First-principles data

| Compound | Symmetry | System | lab value | Theory | Remark | Result |
|---|---|---|---|---|---|---|
| TiRuNiAl | F-43m, No. 216 | lattice parameters set to TiRuRhAl values | - | DFT-HSE06 | - | DOS within ~0.2 eV of E_F 0.220 states/eV per atom; spin polarization near E_F 100 %; maximum spin magnetic moment on a single atom 0.839 Bohr magnetons |
| Ti4TaW3Al2 | P4mm, No. 99 | - | - | DFT-HSE06 | - | DOS within ~0.2 eV of E_F 0.538 states/eV per atom |
| LaPd2B2C | I4/mmm, No. 139 | - | - | MS-PBEl | - | DOS within ~0.2 eV of E_F 0.359 states/eV per atom |
| LaPtGe | I4_1md, No. 109 | - | - | revTPSS | - | DOS within ~0.2 eV of E_F 0.636 states/eV per atom |
| VPd7 | I4/mmm, No. 139 | [110] axis strained uniaxially by +2% | - | DFT-r2SCAN | - | DOS within ~0.2 eV of E_F 0.855 states/eV per atom; elastic strain energy 3.400 meV/atom; uniaxial stress (tension positive) 3.623 GPa |
| Mo3TiC2Ge2 | P3m1 | - | - | rev-vdW-DF2 | doubtful | DOS within ~0.2 eV of E_F 0.443 states/eV per atom |
| CaMn2P2 | P-3m1, No. 164 | [0001] axis strained uniaxially by +0.75% | CaMn2P2 (P-3m1): ordered moment = 4.2 μB (for Mn, give or take 0.5, at a low temperature, by neutron diffraction, on a single crystal) | DFT (LDA) | - | DOS within ~0.2 eV of E_F 0.735 states/eV per atom; spin polarization near E_F 11.65 %; maximum spin magnetic moment on a single atom 1.967 Bohr magnetons |
| Co3ZnAl2 | P4/mmm, No. 123 | - | - | SCAN | - | DOS within ~0.2 eV of E_F 0.302 states/eV per atom |
| Ca2Cu2Sn | Cmmm, No. 65 | lattice parameters set to Y2Cu2Sn values | - | DFT-HSE06 | - | DOS within ~0.2 eV of E_F 0.432 states/eV per atom |
| Ti3Cu4Ge2 | P-62m | - | - | DFT-r2SCAN | - | DOS within ~0.2 eV of E_F 0.450 states/eV per atom |
| MgHg2SSe2 | Immm, No. 71 | lattice parameters set to MgCd2SSe2 values | - | DFT-HSE06 | - | DOS within ~0.2 eV of E_F 0.190 states/eV per atom |
| Ti2ZrMoN4 | P-6m2 | - | - | r²SCAN+SOC | - | DOS within ~0.2 eV of E_F 0.729 states/eV per atom |
| LuCoIrGe2 | I-4m2, No. 119 | - | - | rMS-RPBEl | - | DOS within ~0.2 eV of E_F 0.352 states/eV per atom |
| HfAu5 | P-62m, No. 189 | - | - | rev-vdW-DF2 | - | DOS within ~0.2 eV of E_F 0.536 states/eV per atom |
| Ni5Al | Cmmm, No. 65 | [001] axis strained uniaxially by -1.5% | - | MS-B86bl | - | DOS within ~0.2 eV of E_F 0.721 states/eV per atom; spin polarization near E_F -44.97 %; maximum spin magnetic moment on a single atom 0.481 Bohr magnetons |
| LiTcCl6 | C2/m, No. 12 | - | - | r²SCAN+rVV10 | - | DOS within ~0.2 eV of E_F 1.153 states/eV per atom; polycrystalline shear modulus in the Voigt-Reuss-Hill approximation 11.50 GPa; Hill-averaged Young's modulus 29.08 GPa; ν (Hill average) 0.265 |
| YMn2Pb2 | I4/mmm, No. 139 | - | - | DFT-HSE06 | not the ground state | DOS within ~0.2 eV of E_F 0.379 states/eV per atom; spin polarization near E_F 5.50 %; maximum spin magnetic moment on a single atom 4.415 Bohr magnetons |
| NiRh2 | Immm, No. 71 | - | - | LDA+SOC | - | DOS within ~0.2 eV of E_F 1.722 states/eV per atom |
| Ti2Ni | I4/mmm, No. 139 | biaxial ε_∥ = -1.2%, (001) plane | - | rMS-RPBEl | - | DOS within ~0.2 eV of E_F 0.777 states/eV per atom; average Fermi velocity 3.476 10⁵ m/s; elastic strain energy 2.174 meV/atom; average in-plane stress (tensile positive) -1.964 GPa |
| purple plague (AuAl2) | Fm-3m, No. 225 | biaxial ε_∥ = +2.4%, (001) plane | - | DFT (LDA) | - | DOS within ~0.2 eV of E_F 0.303 states/eV per atom; average Fermi velocity 10.59 10⁵ m/s; elastic strain energy 8.126 meV/atom; average in-plane stress (tensile positive) 3.315 GPa |
| Sc3Ru2Cu | P4/mmm | on the lattice of Ti3Ru2Cu | - | DFT-PBEsol | - | DOS within ~0.2 eV of E_F 0.541 states/eV per atom; ħω_p (directional average) 5.460 eV; intraband plasma energy for polarisation parallel to the basal plane 5.116 eV; ħω_p,c 6.091 eV; orientation-averaged ρλ product 9.795 10⁻¹⁶ Ω m²; ab-plane ρ × λ 11.08 10⁻¹⁶ Ω m² |
| Nb4N5 | I4/m, No. 87 | - | - | DFT (LDA) | - | DOS within ~0.2 eV of E_F 0.218 states/eV per atom |
| YAuF6 | R-3, No. 148 | - | - | DFT-r2SCAN | doubtful: it relaxed to a cell whose proportions differ from the given one's by over 8% | DOS within ~0.2 eV of E_F 1.128 states/eV per atom |
| MoNi4 | R-3m, No. 166 | - | - | BEEF-vdW | doubtful | DOS within ~0.2 eV of E_F 1.634 states/eV per atom |